DFT results

We ran PET-MAD-S 1.6 (machine-learned potential) on neutral Sc on the Pd site (ScPd) (14-fold site) in Pd4RhSc5 (space group P4/mmm) (40-atom cell, from the pure elements) (remark: doubtful: a label or description may not fit the structure that was computed) and found that its formation energy is 2.7 eV.
When InGeI3 (space group Cmcm) is calculated with r2SCAN, the E_form is -0.5 eV atom⁻¹.
We ran WC on MoTi2Mg(110) (space group P4/mmm) (9.1 Å film) (remark: doubtful: it includes the strain energy of another functional's geometry) and found that its E_surf is 2.0 J/m².
When a free-standing 2D crystal of WSSe (space group Pnnm) (2 layers) is calculated with HSE06+D3, the calculated lowest direct bandgap is 2.186 eV. As measured, WSSe (alloy, P63/mmc) has an optical gap of 1.77 eV (1 layer, micro-photoluminescence peak).
When the (11-20) surface of Ga5PAs3Sb (space group R3m) (8.1 Å film) is calculated with HISS, the E_vac − E_CBM is 3.8 eV.
When Pd2NbZr3 (space group P4/mmm) is calculated with HSE06, the calculated band gap Eg is 0.0 eV.
We ran r2SCAN on a neutral Te monovacancy (VTe) (site 1 of 3) in ordered Mg0.25Hg0.75Te (space group Pmn21) (32-atom cell, from the pure elements) and found that its formation energy is 1.6 eV.
We ran r2SCAN+SOC on Au3Pd4Ta2 (space group C2/m) and found that its DOS within ~0.2 eV of EF is 0.308 states/eV per atom.
When a Ti-on-Al substitution (TiAl) in AlAgTe2 (space group I-42d) (10% Ti) is calculated with PBEsol, the net spin magnetisation per cell is 1 μ_B and the largest single-site spin moment (m_max) is 0.857 μ_B.
We ran SOGGA on the (110) surface of Ga (space group Cmcm) (15.7 Å film) (remark: doubtful: it includes the strain energy of another functional's geometry) and found that its E_surf is 0.6 J/m². In the lab, Ga (Cmce) shows a mean surface energy of 0.767 J/m² (283 to 293 K).
When a neutral Al-on-Sb antisite in Al5P4Sb (space group I-4) (40-atom cell, from the pure elements) is calculated with PBEsol, the formation energy is 3.1 eV.
We ran HSE06 on a neutral N monovacancy (VN) (next to 1 In, 3 Sc and 2 Y) in InSc2YN4 (space group C2/m) (32-atom cell, from the pure elements) (remark: doubtful: it includes the strain energy of another functional's geometry) and found that its formation energy is 3.2 eV.
When the (111) surface of Mg2C (space group Fm-3m) (15.7 Å film) is calculated with LDA (VWN) (remark: doubtful: it includes the strain energy of another functional's geometry), the E_surf is 1.1 J/m².
When the (11-20) surface of CsRbCd2P2 (space group P-3m1) (4.4 Å film) is calculated with r2SCAN, the E_surf is 0.4 J/m².
When B1 YSb(001) (9.2 Å film) is calculated with HSE12, the DOS within ~0.2 eV of EF is 0.025 states/eV per atom.
We ran HSE06 on BiAgBaSe3 (space group P21/m) and found that its unit cell dimension a is 8.830 Å, its b-axis lattice constant is 4.315 Å, its lattice parameter c is 9.511 Å, its mass density is 6.546 g/cc, its mean nearest-neighbour distance is 2.871 Å and its lattice angle β of the conventional cell is 104.6 deg.
When InTiHf2C (space group P4/mmm) is calculated with PBEsol, the DOS within ~0.4 eV of EF is 0.644 states/eV per atom.
We ran r2SCAN on RhCoAs2(010) (space group P21/m) (5.3 Å film) and found that its work function φ is 4.9 eV.
When a neutral Cs monovacancy (v_Cs) in VNaCs2I6 (space group P-3m1) (30-atom cell) is calculated with optB88-vdW, the DOS within ~0.4 eV of EF is 0.496 states/eV per atom, the spin polarization P close to the Fermi level is 83.31 %, the net spin magnetisation per cell is 5.009 μ_B and the largest single-site spin moment (m_max) is 1.710 μ_B.
When Co substituting for Cu in 3R β-CuCNS (space group R3m) (25% Co) is calculated with PBEsol, the net spin magnetisation per cell is 2 μ_B and the largest single-site spin moment (m_max) is 1.516 μ_B.
We ran TASK on PbFCl-type NdSeF and found that its largest single-site spin moment (m_max) is 2.946 μ_B.
We ran MACE-MPA-0 (machine-learned potential) on NiBa2O4(001) (space group I4/mmm) (19.3 Å film) and found that its E_surf is 0.5 J/m².
When Ag2Pd6B(111) (space group Fm-3m) (4.6 Å film) is calculated with HSE06 (remark: doubtful: it includes the strain energy of another functional's geometry), the E_surf is 1.2 J/m².
We ran r2SCAN on a neutral Hf monovacancy (VHf) (site 1 of 2) in MoTa5Hf2C6 (space group P1) (28-atom cell) and found that its average outward breathing displacement of the defect's nearest neighbours is 0.006 Å and its maximum change in position of a host atom is 0.183 Å.